Calculated properties

Q: What does DFT (PBEsol) give for the point defect Va_{Li}^{×} in lithium scandium lead oxide (LiScPb2O6) in R3, no. 146 (relative to the pure elements, supercell of 40 atoms)?
A: The E_f is 5.49 eV.

Task: estimate the hybrid DFT (HSE06) result for a (100) film of Au-Ag-In compound AuAg4In (≈13-Å-thick layer, indices in the ordered crystal's lattice basis).
Answer: electronic density of states near the Fermi level (within about 0.2 eV) 0.237 states/eV per atom

Q: What does DFT (PBEsol) give for the point defect In_{Al}^{×} (site 1 of 2) in indium gallium aluminum antimonide (In4GaAl3Sb8) in Fmm2, no. 42 (relative to the pure elements, supercell of 32 atoms) (remark: doubtful: it relaxed to a cell whose proportions differ from the given one's by over 8%)?
A: The E_f is 0.08 eV.

Task: estimate the TASK result for HfOsAs in P31m.
Answer: electronic density of states near the Fermi level (within about 0.4 eV) 0.399 states/eV per atom

Task: estimate the DFT (r2SCAN) result for the (100) surface of Ta2Ge in Pnma (10.2 Å film).
Answer: nearest-neighbor distance averaged over all atoms 2.605 Å, vertical distance between the film's topmost and bottommost nuclei 8.884 Å and smallest interatomic separation 2.525 Å

Q: What does PET-OMat-S (machine-learned potential) give for the Cu-In compound CuIn5 in I4/mcm, no. 140 (remark: without LO-TO splitting)?
A: The highest-frequency Γ mode without LO–TO splitting is 125 cm⁻¹.

Q: What does hybrid DFT (HSE06) give for the (11-20) surface of InAlSbAs in P3m1, no. 156 (t_film = 8.6 Å)?
A: The nearest-neighbor distance averaged over all atoms is 2.539 Å, the vertical distance between the film's topmost and bottommost nuclei is 7.103 Å and the smallest interatomic separation is 2.408 Å.

Task: estimate the mTASK result for a sheet of SnSSe in C2/m, no. 12 (1L nanosheet).
Answer: calculated band gap 1.83 eV
As measured, SnSSe (alloy, P-3m1) has a band gap of 1.59 eV (nanostructure, diffuse reflectance).

Q: What does DFT (PBEsol) give for GeSi2N4 in P2_1/m, no. 11?
A: The ε_s is 8.7.

Q: What does optB86b-vdW give for a (100) film of Pt-In compound Pt4In (approximately 9 Å thick, {310} in cubic notation, with nickel replacing the outermost platinum)?
A: The total magnetic moment per atom is 0.10 μ_B/atom.

Task: estimate the MS-PBEl result for BaCaPb4 in Pnma.
Answer: calculated band gap 0.00 eV

Q: What does DFT (r2SCAN) give for Cs2GeCl5I in I4mm?
A: The V/N is 33.2 A^3/atom.

Q: What does hybrid DFT (HSE06) give for the Co-Pt-Pd compound CoPt2Pd in R-3m, no. 166?
A: The calculated band gap is 0.00 eV.

Task: estimate the hybrid DFT (HSE06) result for the (001) surface of AuAl8 in I4/mmm (8.0 Å film).
Answer: calculated band gap 0.00 eV

Task: estimate the mBJ result for magnesium hafnium titanium oxide (MgHfTi2O7) in C2, no. 5.
Answer: calculated largest gap near E_F 4.856 eV and calculated electronic gap between occupied and empty levels 4.856 eV

Q: What does HISS give for a neutral Pb interstitial in PbSnSSe in P2/m (32-atom cell)?
A: The calculated largest gap near E_F is 0.344 eV and the calculated electronic gap between occupied and empty levels is 0.344 eV.

Task: estimate the DFT (LDA) result for the (10-10) surface of Y3Pd2Ga3Ge in P-62m (6.4 Å film).
Answer: electronic density of states near the Fermi level (within about 0.2 eV) 0.658 states/eV per atom

Q: What does DFT (r2SCAN) give for In substituting for Mn in MnGaGe in P4/nmm (1 in 8)?
A: The lattice constant a is 4.106 Å, the c-axis length is 5.936 Å, the mean distance between the dopant and its 12 nearest neighbours is 2.845 Å and the volume change per atom is 4.671 %.

Task: estimate the DFT (LDA) result for the point defect Va_{Sb}^{×} (site 5 of 6) in indium aluminum antimonide (InAl5Sb6) in Pm, no. 6 (relative to the pure elements, supercell of 24 atoms).
Answer: E_f 3.51 eV

Q: What does PET-OMat-S (machine-learned potential) give for the (110) surface of W4B3 in C2/m (11.8 Å film)?
A: The E_surf is 3.48 J/m².

Q: What does DFT (PBEsol) give for TaNb3O8F4 in Pmm2?
A: The enthalpy of mixing ΔH_mix from the Imma end members TaO2F and NbO2F is -0.891 meV/atom.

Task: estimate the hybrid DFT (HSE06) result for the Sc-Rh-In compound Sc2RhIn8 in P4/mmm, no. 123.
Answer: electronic density of states near the Fermi level (within about 0.4 eV) 0.321 states/eV per atom

Task: estimate the DFT (PBEsol) result for the (11-20) surface of Nb-Au-Al compound NbAuAl in P6_3/mmc, no. 194 (t_film = 6.6 Å).
Answer: workfunction 4.69 eV

Task: estimate the BEEF-vdW result for the (1 0 0) surface of cesium palladium hydride (Cs2PdH4) in P4_2/mnm, no. 136 (t_film = 9.2 Å).
Answer: E_vac − E_VBM 4.30 eV

Task: estimate the DFT (r2SCAN) result for the point defect In_{Zn} in Ba2ZnNAs in P2_1/m, no. 11 (1 of 8 replaced).
Answer: lattice constant a 7.186 Å, length of lattice vector b 4.200 Å, c-axis length 9.269 Å, mean distance between the dopant and the closest atom 2.110 Å and volume change per atom 1.240 %

Task: estimate the r2SCAN+D3(BJ) result for a sheet of HfZrSeTe3 in Cm (1 layer).
Answer: nearest-neighbor distance averaged over all atoms 2.777 Å, thickness d from the bottommost to the topmost atom 3.579 Å, lattice constant a 3.938 Å and length of lattice vector b 6.805 Å

Task: estimate the DFT (r2SCAN) result for platinum aluminum indium silicide (Pt6Al3In5Si) in R3, no. 146.
Answer: V/N 18.3 A^3/atom

Q: What does DFT (PBEsol) give for the (100) surface of ε-Ag3Sn in Pmmn (7.2 Å film)?
A: The E_surf is 0.80 J/m².

Task: estimate the DFT (r2SCAN) result for the point defect Ti_{In} in InPO4 in I4_1/amd, no. 141 (1 of 8 replaced).
Answer: calculated largest gap near E_F 2.875 eV and calculated electronic gap between occupied and empty levels 1.290 eV
Experimentally, undoped InPO4 (orthorhombic, Cmcm) has a band gap of 4.5 eV.

Task: estimate the DFT (r2SCAN) result for the point defect Co_{Ta}^{×} (next to 12 Co, 2 Nb and 2 Ta) in Ti-Ta-Nb-Co compound TiTa2NbCo8 in Pmm2, no. 25 (24-atom supercell).
Answer: mean outward NN displacement Δr around the defect -0.045 Å and max. displacement of host atoms 0.147 Å

Q: What does DFT (PBEsol) give for the Cr-Fe-Rh compound CrFe2Rh3 in Cmmm, no. 65 (remark: doubtful)?
A: The electronic density of states near the Fermi level (within about 0.4 eV) is 1.108 states/eV per atom, the spin polarization near E_F is -12.33 %, the G_Hill is 121.1 GPa, the VRH-averaged elastic modulus E is 305.8 GPa, the maximum local spin moment is 2.666 μB and the polycrystalline Poisson's ratio ν (Hill average) is 0.263.

Q: What does hybrid DFT (HSE06) give for the point defect Se_{O} (site 1 of 3) in NaPb2O6I in P2_1/c, no. 14 (1 of 24 replaced)?
A: The energy of substitution is 2.80 eV.